Simulation summary

## YAg2 (I4/mmm)
r2SCAN+D3 results
formation enthalpy: -0.31 eV per atom
observed: formation enthalpy = -79.8 kJ/mol (high-temperature direct synthesis calorimetry)

## CsGeB3O7 (Pna2_1)
DFT-PBEsol results
formation enthalpy: -2.29 eV per atom

## LaNi12B6 (Cmc2_1)
DFT-PBEsol results
formation enthalpy: -0.44 eV per atom

## Na2Be4(B2O5)(BO3)2 (P1)
HSEsol results
formation enthalpy: -2.66 eV per atom